Computed values

MACE-MPA-0 (machine-learned potential) predicts that orthorhombic PtPdGeSi (Pmn2<sub>1</sub>, No. 31) has a mean atomic volume of 15.8 Å³/atom.

EAM (force field) gives monoclinic Pt<sub>3</sub>Ag<sub>2</sub> (C2/m, No. 12) a mean atomic volume of 15.1 Å³/atom.

DFT (PBE) gives CsCl-type MgPd a mean atomic volume of 16.1 Å³/atom. Experiment gives it a volume of 15.78 Å³/atom (diffraction).

r2SCAN meta-GGA predicts that monoclinic YSc<sub>3</sub>Al<sub>2</sub>N<sub>6</sub> (Pm, No. 6) has a mean atomic volume of 11.6 Å³/atom.